formula; space group; theory; remark; cell volume per atom [Å3/atom]; measured
BaSr2Cu6Al3; C2/m; r2SCAN meta-GGA; -; 21.7; -
Cu1 La1 O2; C2/m; r2SCAN meta-GGA; -; 18.1; Cu1 La1 O2 (R-3m): volume 18.10 Å³/atom (diffraction)
rutile-type iridium oxide; -; HISS; -; 10.3; volume 10.68 Å³/atom (diffraction)
PdB; I41/amd; DFT (PBEsol); doubtful: it relaxed to a cell whose proportions differ from the given one's by over 8%; 10.2; -